First-principles data

With DFT-PBEsol, we obtain for In3AlAs4 (space group P-4m2, #115) a bulk modulus B of 59 GPa.
In the lab, GaN (P63mc) at ambient pressure shows a volume of 11.52 Å³/atom (diffraction). Calculations on wurtzite gallium nitride (space group P63mc, #186) (under 4 GPa pressure) with DFT-PBEsol yield a mean atomic volume of 11.1 Å3/atom.
With PET-OMAD-S (machine-learned potential), we obtain for cubic rhenium trioxide (space group Pm-3m, #221) (-1.5% uniaxial strain parallel to [110]) a softest optical mode frequency at q = 0 (negative if unstable) of 347.7 1/cm.
With PET-OMat-S (machine-learned potential), we obtain for Zr3TiN4 (space group Pm-3m, #221) a mean atomic volume of 11.6 Å3/atom.
Calculations on MgZn3Se4 (space group Cm) with DFT-PBEsol yield a bulk modulus B of 60 GPa.
Calculations on scandium nitride (space group Fm-3m, #225) (in the TiN lattice) with PW91 yield a DOS within ~0.2 eV of E_F of 0.039 states/eV per atom.
With vdW-DF-cx, we obtain for CuIr (space group P4/mmm, #123) (remark: without LO-TO splitting) a maximum zone-center phonon frequency (no LO-TO splitting) of 251 1/cm.
In the lab, BaS (Fm-3m) at ambient pressure shows a highest zone-centre phonon of 150 cm⁻¹ (infrared reflection TO mode). With DFT-PBEsol, we obtain for rock-salt barium sulfide (space group Fm-3m, #225) (under 6 GPa pressure) (remark: without LO-TO splitting) a maximum zone-center phonon frequency (no LO-TO splitting) of 181 1/cm.